Computed values

r²SCAN predicts that CoFeMn2 (space group C2/m) (superlattice with 2/2 periodicity) has a ρ_calc of 9.161 g cm⁻³, an average nearest-neighbor distance of 2.331 Å, a lattice constant a of 17.50 Å, a lattice parameter b of 2.423 Å, a unit-cell edge length c of 7.682 Å and a ∠(a, c) of the conventional cell of 90.04 °.
PBEsol predicts that Al4CoFe (space group P4/mmm) has a ρ_calc of 4.922 g cm⁻³, an average nearest-neighbor distance of 2.476 Å, a lattice constant a of 2.995 Å, a unit-cell edge length c of 8.373 Å and a mean interatomic distance between cobalt and its 8 nearest neighbouring atoms of 2.477 Å.
r²SCAN gives In2Mg4Pt3Rh3 (space group Pmma) (superlattice with 2/2 periodicity) a ρ_calc of 10.76 g cm⁻³, an average nearest-neighbor distance of 2.690 Å, a lattice constant a of 4.411 Å, a lattice parameter b of 9.685 Å, a unit-cell edge length c of 8.825 Å and a mean interatomic distance between rhodium and its 8 nearest neighbouring atoms of 2.720 Å.
r²SCAN predicts that O8Si2TiW (space group Pmm2) (superlattice with 2/2 periodicity) has a ρ_calc of 6.170 g cm⁻³, an average nearest-neighbor distance of 1.791 Å, a lattice constant a of 6.137 Å, a lattice parameter b of 6.171 Å, a unit-cell edge length c of 5.910 Å and a mean interatomic distance between tungsten and its 6 nearest neighbouring atoms of 1.987 Å.
PBEsol gives Nd2MnReGe2 (space group P-4m2) (1 + 1 superlattice) a ρ_calc of 9.409 g cm⁻³, an average nearest-neighbor distance of 2.688 Å, a lattice constant a of 4.034 Å, a unit-cell edge length c of 7.320 Å, a mean interatomic distance between manganese and its 4 nearest neighbouring atoms of 2.531 Å and a mean interatomic distance between rhenium and its 4 nearest neighbouring atoms of 2.531 Å.
PBEsol predicts that Cs2I6Ru (space group Fm-3m) has a ρ_calc of 5.379 g cm⁻³, an average nearest-neighbor distance of 2.964 Å, a lattice constant a of 11.17 Å and a mean interatomic distance between cesium and its 12 nearest neighbouring atoms of 3.950 Å.
r²SCAN gives CoCu2NbNiTi (space group P-3m1) (superlattice with 2/2 periodicity) a ρ_calc of 8.330 g cm⁻³, an average nearest-neighbor distance of 2.500 Å, a lattice constant a of 4.156 Å, a unit-cell edge length c of 10.28 Å, a mean interatomic distance between nickel and its 11 nearest neighbouring atoms of 2.621 Å and a mean interatomic distance between cobalt and its 11 nearest neighbouring atoms of 2.654 Å.
HSE06 gives zinc-blende GeC (space group F-43m) a ρ_calc of 5.925 g cm⁻³, an average nearest-neighbor distance of 1.975 Å, a lattice constant a of 4.561 Å and a mean interatomic distance between germanium and its 4 nearest neighbouring atoms of 1.975 Å.
r²SCAN predicts that BiCd2In2SbSe2 (space group Pm) (superlattice with 2/2 periodicity) has a ρ_calc of 5.931 g cm⁻³, an average nearest-neighbor distance of 2.725 Å, a lattice constant a of 9.047 Å, a lattice parameter b of 4.559 Å, a unit-cell edge length c of 12.80 Å and a ∠(a, c) of the conventional cell of 90.58 °.
r²SCAN gives Zr3Ta3AlIr (space group R32) (2 + 2 superlattice) a ρ_calc of 11.48 g cm⁻³, an average nearest-neighbor distance of 2.717 Å, a lattice constant a of 7.506 Å, a unit-cell edge length c of 18.42 Å, a mean interatomic distance between iridium and its 12 nearest neighbouring atoms of 2.943 Å and a mean interatomic distance between aluminum and its 12 nearest neighbouring atoms of 2.996 Å.
r²SCAN+D3(BJ) predicts that ZrTiSe2S2 (space group Pm) (1 + 1 superlattice) has a ρ_calc of 4.488 g cm⁻³, an average nearest-neighbor distance of 2.501 Å, a lattice constant a of 5.930 Å, a lattice parameter b of 3.607 Å, a unit-cell edge length c of 6.248 Å and a ∠(a, c) of the conventional cell of 90.12 °.
HSE06 gives Al2AsBiH2Rb2 (space group Pm) (superlattice with 3/3 periodicity) a ρ_calc of 4.064 g cm⁻³, an average nearest-neighbor distance of 2.178 Å, a lattice constant a of 7.015 Å, a lattice parameter b of 12.90 Å, a unit-cell edge length c of 7.388 Å and a ∠(a, c) of the conventional cell of 110.5 °.
r²SCAN gives AlLaSeTe (space group Pm) (superlattice with 1/1 periodicity) a ρ_calc of 5.551 g cm⁻³, an average nearest-neighbor distance of 2.752 Å, a lattice constant a of 4.464 Å, a lattice parameter b of 4.316 Å, a unit-cell edge length c of 6.161 Å and a ∠(a, c) of the conventional cell of 110.2 °.
PBEsol gives TiMnCo4Sn2 (space group P4/nmm) (2 + 2 superlattice) a ρ_calc of 9.043 g cm⁻³, an average nearest-neighbor distance of 2.570 Å, a lattice constant a of 4.217 Å, a unit-cell edge length c of 11.89 Å, a mean interatomic distance between manganese and its 8 nearest neighbouring atoms of 2.576 Å and a mean interatomic distance between titanium and its 8 nearest neighbouring atoms of 2.584 Å.
r²SCAN gives MnNbCo4 (space group Pmma) (2 + 2 superlattice) a ρ_calc of 8.454 g cm⁻³, an average nearest-neighbor distance of 2.470 Å, a lattice constant a of 4.701 Å, a lattice parameter b of 4.723 Å, a unit-cell edge length c of 6.786 Å and a mean interatomic distance between niobium and its 16 nearest neighbouring atoms of 2.827 Å.
PBEsol gives MnCu (space group Pmma) (2 + 2 superlattice) a ρ_calc of 8.923 g cm⁻³, an average nearest-neighbor distance of 2.288 Å, a lattice constant a of 6.745 Å, a lattice parameter b of 2.425 Å, a unit-cell edge length c of 8.090 Å and a mean interatomic distance between manganese and its 11 nearest neighbouring atoms of 2.469 Å.
r²SCAN+D3(BJ) gives 2H-NbS2 a ρ_calc of 4.532 g cm⁻³, an average nearest-neighbor distance of 2.472 Å, a lattice constant a of 3.334 Å, a unit-cell edge length c of 11.96 Å and a mean interatomic distance between niobium and its 6 nearest neighbouring atoms of 2.472 Å. Measurements on it find a density of 4.41 g/cm³ (hexagonal) and a = 3.33, c = 11.95 Å (X-ray diffraction).
r²SCAN predicts that AuCd2In2Rh (space group P4mm) (superlattice with 1/1 periodicity) has a ρ_calc of 9.423 g cm⁻³, an average nearest-neighbor distance of 2.740 Å, a lattice constant a of 4.494 Å, a unit-cell edge length c of 6.583 Å, a mean interatomic distance between indium and its 10 nearest neighbouring atoms of 3.031 Å and a mean interatomic distance between cadmium and its 10 nearest neighbouring atoms of 3.057 Å.
r²SCAN gives GaMo6Rh (space group Pm-3) a ρ_calc of 10.22 g cm⁻³, an average nearest-neighbor distance of 2.529 Å, a lattice constant a of 4.955 Å and a mean interatomic distance between molybdenum and its 14 nearest neighbouring atoms of 2.879 Å.
r²SCAN gives AgInSeS (space group Pm) (1 + 1 superlattice) a ρ_calc of 5.234 g cm⁻³, an average nearest-neighbor distance of 2.503 Å, a lattice constant a of 7.247 Å, a lattice parameter b of 4.238 Å, a unit-cell edge length c of 7.326 Å and a ∠(a, c) of the conventional cell of 109.8 °.
HSE06 predicts that CoIrNi2Si6V2 (space group Pc) (superlattice with 2/2 periodicity) has a ρ_calc of 6.540 g cm⁻³, an average nearest-neighbor distance of 2.328 Å, a lattice constant a of 6.748 Å, a lattice parameter b of 7.670 Å, a unit-cell edge length c of 6.635 Å and a ∠(a, c) of the conventional cell of 109.1 °.
r²SCAN predicts that TiPdNiAl (space group F-43m) has a ρ_calc of 7.204 g cm⁻³, an average nearest-neighbor distance of 2.619 Å, a lattice constant a of 6.048 Å and a mean interatomic distance between titanium and its 8 nearest neighbouring atoms of 2.619 Å.
PBEsol gives C2InMnMo3Sn (space group P3m1) (superlattice with 1/1 periodicity) a ρ_calc of 9.040 g cm⁻³, an average nearest-neighbor distance of 2.261 Å, a lattice constant a of 3.096 Å, a unit-cell edge length c of 13.28 Å, a mean interatomic distance between indium and its 12 nearest neighbouring atoms of 3.021 Å and a mean interatomic distance between tin and its 12 nearest neighbouring atoms of 2.961 Å.
r²SCAN predicts that Ag2As2Sn (space group P-3m1) has a ρ_calc of 7.468 g cm⁻³, an average nearest-neighbor distance of 2.745 Å, a lattice constant a of 4.115 Å, a unit-cell edge length c of 7.345 Å and a mean interatomic distance between arsenic and its 7 nearest neighbouring atoms of 2.795 Å.
r²SCAN gives CrFeNi8 (space group P4/m) (superlattice with 1/1 periodicity) a ρ_calc of 8.774 g cm⁻³, an average nearest-neighbor distance of 2.458 Å, a lattice constant a of 5.558 Å, a unit-cell edge length c of 3.537 Å, a mean interatomic distance between chromium and its 12 nearest neighbouring atoms of 2.509 Å and a mean interatomic distance between iron and its 12 nearest neighbouring atoms of 2.485 Å.
r²SCAN predicts that Pt4Ag2InGa (space group P4/mmm) (1 + 1 superlattice) has a ρ_calc of 15.18 g cm⁻³, an average nearest-neighbor distance of 2.747 Å, a lattice constant a of 2.943 Å, a unit-cell edge length c of 14.91 Å, a mean interatomic distance between gallium and its 12 nearest neighbouring atoms of 2.719 Å and a mean interatomic distance between indium and its 12 nearest neighbouring atoms of 2.848 Å.
PBEsol predicts that InMg2Nb2Ti (space group Amm2) (superlattice with 1/1 periodicity) has a ρ_calc of 5.869 g cm⁻³, an average nearest-neighbor distance of 2.872 Å, a lattice constant a of 5.057 Å, a lattice parameter b of 2.888 Å, a unit-cell edge length c of 15.39 Å and a mean interatomic distance between magnesium and its 12 nearest neighbouring atoms of 2.981 Å.
r²SCAN gives Ba2CoFeLa4 (space group R3m) (superlattice with 2/2 periodicity) a ρ_calc of 5.341 g cm⁻³, an average nearest-neighbor distance of 3.109 Å, a lattice constant a of 4.155 Å, a unit-cell edge length c of 117.9 Å, a mean interatomic distance between cobalt and its 6 nearest neighbouring atoms of 2.784 Å and a mean interatomic distance between iron and its 6 nearest neighbouring atoms of 2.766 Å.
r²SCAN predicts that Al2Ni (space group Fm-3m) has a ρ_calc of 4.186 g cm⁻³, an average nearest-neighbor distance of 2.439 Å, a lattice constant a of 5.633 Å and a mean interatomic distance between nickel and its 8 nearest neighbouring atoms of 2.439 Å.
r²SCAN gives CCdHf2 (space group Cmcm) a ρ_calc of 11.76 g cm⁻³, an average nearest-neighbor distance of 2.378 Å, a lattice constant a of 3.263 Å, a lattice parameter b of 18.14 Å, a unit-cell edge length c of 4.596 Å and a mean interatomic distance between hafnium and its 2 nearest neighbouring atoms of 2.249 Å.
r²SCAN gives Ag2AuPt (space group P-3m1) (superlattice with 3/3 periodicity) a ρ_calc of 15.12 g cm⁻³, an average nearest-neighbor distance of 2.847 Å, a lattice constant a of 2.847 Å, a unit-cell edge length c of 28.54 Å, a mean interatomic distance between gold and its 12 nearest neighbouring atoms of 2.886 Å and a mean interatomic distance between platinum and its 12 nearest neighbouring atoms of 2.852 Å.
r²SCAN gives CNZr6 (space group P312) a ρ_calc of 6.352 g cm⁻³, an average nearest-neighbor distance of 2.279 Å, a lattice constant a of 5.711 Å, a unit-cell edge length c of 5.306 Å and a mean interatomic distance between zirconium and its 2 nearest neighbouring atoms of 2.286 Å.